Simulation summary

We ran PET-MAD-S 1.6+D3(BJ) (machine-learned potential) on IClF<sub>6</sub> (Cm) and found that its mixing enthalpy with respect to Cmc21 IF<sub>3</sub> and Cmc21 ClF<sub>3</sub> is 7.524 meV/atom.
When a two-dimensional structure of GeSb<sub>2</sub>SeTe<sub>3</sub> (R3m) (1 layer) is calculated with WC (remark: doubtful: the k-points may have missed a band edge, or a crossing of bands), the EA is 3.93 eV.
When the B2 YRh (110) surface (Pm-3m) (4.8 Å film) is calculated with DFT-PBE (remark: doubtful: it includes the strain energy of another functional's geometry), the surface energy per unit area is 1.11 J m⁻².
We ran DFT-r2SCAN on the L21 TiRu<sub>2</sub>Al (110) surface (8.5 Å film) and found that its electron work function is 4.61 eV.
When MnP-type ZrTe (Pnma) is calculated with DFT-PBEsol, the mean density of states in a window of roughly ±0.2 eV centred on E<sub>F</sub> is 0.418 states/eV per atom.
We ran PBEsol+D3(BJ) on a two-dimensional structure of C<sub>2</sub>As<sub>2</sub>Te (P-3m1) (2 layers) and found that its mean density of states in a window of roughly ±0.2 eV centred on E<sub>F</sub> is 0.214 states/eV per atom.
When neutral V<sub>S</sub> (site 4 of 8) in CdHgZn<sub>6</sub>S<sub>8</sub> (P3m1) (48-atom cell) is calculated with DFT-PBEsol, the avg. 1NN radial relaxation around the defect (+ outward, − inward) is -0.142 angstrom and the largest atomic shift in the host crystal is 0.700 angstrom.
When Li<sub>Mg</sub> in CaMgF<sub>4</sub> (Cmmm) (1 in 4) is calculated with PBE+D3(BJ) (remark: doubtful: it includes the strain energy of another functional's geometry), the substitution energy is 5.33 eV.
When LiSnSb (Cmc21) is calculated with DFT-PBEsol, the mean density of states in a window of roughly ±0.2 eV centred on E<sub>F</sub> is 0.297 states/eV per atom.
We ran DFT-HSE06 on Rb2HfF6 (P-3m1) and found that its calculated E<sub>g</sub> is 9.25 eV.
We ran PBE+D3 on Ge substituting for In (site 2 of 3) in a sheet of In5GaS6 (1 in 15) (remark: doubtful: the moment doesn't fit the electron count, so bands are partly filled on this k-mesh) and found that its net spin magnetization integrated over the cell is 0.500 μ_B and its maximum spin magnetic moment on a single atom is 0.168 μ_B.
When Ge0.75Sn0.25S (Pnma) is measured, the band gap is 1.4 eV (nanostructure, diffuse reflectance). When SnGe<sub>3</sub>S<sub>4</sub> (Pm) is calculated with DFT-r2SCAN, the calculated E<sub>g</sub> is 1.07 eV.